{"formula": "TaSn3Se8", "sg": "P2/m", "case": "+1% biaxial strain in the (010) plane", "xc": "r2SCAN+rVV10", "DOS within ~0.4 eV of E_F [states/eV per atom]": 0.174}
{"formula": "Sb₂S₃", "sg": "Pnma", "case": "uniaxial strain ε = +0.75% along [010]", "xc": "PBE+D3(BJ)", "distance from sulfur to the furthest atom in its first coordination sphere [Å]": 2.674, "mean lateral strain ε_lat [%]": -0.256}
{"formula": "PrTiFe₁₁", "sg": "Imm2", "xc": "GGA-PBE", "V/N [Å3/atom]": 13.3}
{"formula": "Si₅CGe₄", "sg": "Imm2", "case": "(001)-plane biaxial strain: +0.5%", "xc": "GGA-PBEsol", "V/N [Å3/atom]": 18.6}
{"formula": "Li₈S₃O", "sg": "Pm3̄m", "case": "(001) biaxial strain, ε_∥ = +2.25%, ε_⊥ = 0", "xc": "GGA-PBE", "hole effective mass (harmonic mean over directions) [mₑ]": 0.800, "E_strain [meV atom⁻¹]": 4.858, "mean in-plane stress (negative in compression) [GPa]": 2.444}
{"formula": "SnS₂", "sg": "Fd3̄m", "case": "uniaxial strain ε = +1% along [110]", "xc": "HSEsol", "calculated band gap [eV]": 1.93, "lab value": "unstrained SnS2 (CdI2 type, P-3m1): band gap = 2.22 eV (single crystal, 300 K, indirect, allowed transitions, optical absorption)"}
{"formula": "BAlAsSb", "sg": "R3m", "xc": "GGA-PBEsol", "calculated minimum direct band gap [eV]": 1.144}
{"formula": "TaTiSiGe", "sg": "Pm", "xc": "LAK", "V/N [Å3/atom]": 15.9}
{"formula": "HfZr₂GeO₈", "sg": "Amm2", "case": "at a pressure of 3 GPa", "xc": "PBE0@PBE", "calculated band gap [eV]": 5.03}
{"formula": "ZrHfO4", "sg": "P-4m2", "xc": "GGA-PBE", "V/N [Å3/atom]": 11.4}
{"formula": "ZrHfCN", "sg": "Cm", "xc": "CHGNet 0.3.0 (machine-learned potential)", "V/N [Å3/atom]": 12.4}
{"formula": "ordered W₀.₅Mo₀.₅S₂", "sg": "P6̄m2", "case": "(0001)-plane biaxial strain: +1%", "xc": "optB88-vdW", "calculated minimum direct band gap [eV]": 1.456, "lab value": "unstrained W0.5Mo0.5S2 (alloy, P63/mmc): smallest direct gap = 1.85 eV (photoluminescence)"}
{"formula": "Fe7Co3Pd3Ni", "sg": "P4mm", "xc": "GGA-PBE", "remark": "doubtful: the average over energy may be far from the value at the Fermi level itself, and can even change the other way", "DOS within ~0.4 eV of E_F [states/eV per atom]": 0.886, "spin polarization P close to the Fermi level [%]": -64.41}
{"formula": "CoCl2", "case": "sheet, +2.4% biaxial strain in its plane", "xc": "LDA (VWN)+U", "highest spin magnetic moment among all atomic sites [μ_B]": 2.654}
{"formula": "6R-TaS₂", "sg": "R3m", "case": "starting from R3m structure 2", "xc": "r2SCAN+rVV10", "calculated band gap [eV]": 0.00}
{"formula": "Mg₃SSe₂", "sg": "P3̄m1", "xc": "PET-MAD-S 1.6 (machine-learned potential)", "E_form [eV atom⁻¹]": -1.54}
{"formula": "Sc₂AlN₃", "sg": "Immm", "xc": "GW (G₀W₀@PBE)", "calculated minimum direct band gap [eV]": 2.754}
{"formula": "AuGaTe2", "sg": "R-3m", "xc": "PET-OMAD-S (machine-learned potential)", "V/N [Å3/atom]": 23.6}
{"formula": "GdNi₅", "sg": "P6/mmm", "case": "uniaxial strain ∥ [112̄0]: +3%, transverse dimensions constant", "xc": "LDA+U", "magnetic moment [μ_B/atom]": 0.98, "lab value": "unstrained GdNi5 (P6/mmm): saturation moment per atom = 1.13 μB"}
{"formula": "zincblende ZnSe", "sg": "F4̄3m", "xc": "r2SCAN+D4", "shear modulus (VRH average) [GPa]": 27.70, "Hill Young's modulus E_H [GPa]": 73.03, "c11 [GPa]": 90.76, "c12 [GPa]": 55.16, "c44 [GPa]": 37.26, "lab value": "shear modulus = 28.5 GPa (polycrystal), Young's modulus = 70.3 GPa (polycrystal, CVD), C11 = 89.5 GPa (cubic, single crystal, 300 K, ultrasonic), C12 = 48.8 GPa (cubic ZnS structure), C44 = 44 GPa (cubic, 293 K)"}
{"formula": "In₃Te₄", "sg": "Fd3̄m", "xc": "r²SCAN", "min. optical phonon freq. at Γ (imag. as negative) [cm^-1]": 24.41}
{"formula": "ordered Si₁.₅Ge₀.₅C", "sg": "Cm", "case": "(001)-plane biaxial strain: +0.75%", "xc": "LDA", "DOS within ~0.4 eV of E_F [states/eV per atom]": 0.126}
{"formula": "GaAlN2", "sg": "R-3m", "xc": "revPBE+D3", "V/N [Å3/atom]": 8.9}
{"formula": "AuCu3-type NdPt₃", "xc": "r²SCAN", "DOS within ~0.2 eV of E_F [states/eV per atom]": 2.049, "Fermi velocity averaged over the Fermi surface [10⁵ m/s]": 1.289, "spin polarization P close to the Fermi level [%]": 76.83, "highest spin magnetic moment among all atomic sites [μ_B]": 2.728}
{"formula": "Al₄ZrC₄", "sg": "P3̄m1", "case": "under +3% shear between [112̄0] and [0001]", "xc": "r²SCAN", "⟨d_NN⟩ [Å]": 2.034, "distance from carbon to the closest atom in its first coordination shell [Å]": 1.917, "distance from carbon to the furthest atom in its first coordination sphere [Å]": 2.399}
{"formula": "zincblende Si₀.₅Ge₀.₅", "sg": "F4̄3m", "xc": "HSE", "calculated minimum direct band gap [eV]": 2.610}
{"formula": "ordered W₀.₂₅Mo₀.₇₅", "sg": "P2/m", "case": "uniaxial strain ε = +1.5% along [100]", "xc": "GGA-PBEsol", "V/N [Å3/atom]": 15.5}
{"formula": "β-K2CO3", "sg": "C2/c", "case": "+0.5% uniaxial strain along [010]", "xc": "r²SCAN", "remark": "doubtful", "hole effective mass (harmonic mean over directions) [mₑ]": 4.285}
{"formula": "rutile-type TeO₂", "xc": "PBEsol+D3(BJ)", "B_0 [GPa]": 166, "lab value": "TeO2 (tetragonal, P41212): bulk modulus = 44.45 GPa (293 K, isothermal, Hill average from single-crystal constants, ultrasonic pulse)"}
{"formula": "CaCu5-type YCo₅", "case": "uniaxial strain ε = -2.25% along [0001]", "xc": "GGA-PBEsol", "mean lateral strain ε_lat [%]": 0.869}
{"formula": "FeBi₂SnO₆", "sg": "Cm", "xc": "GGA-PBE", "remark": "not the ground state", "V/N [Å3/atom]": 15.0}
{"formula": "ordered GaSe₀.₅S₀.₅", "case": "sheet", "xc": "revPBE", "calculated minimum direct band gap [eV]": 2.219}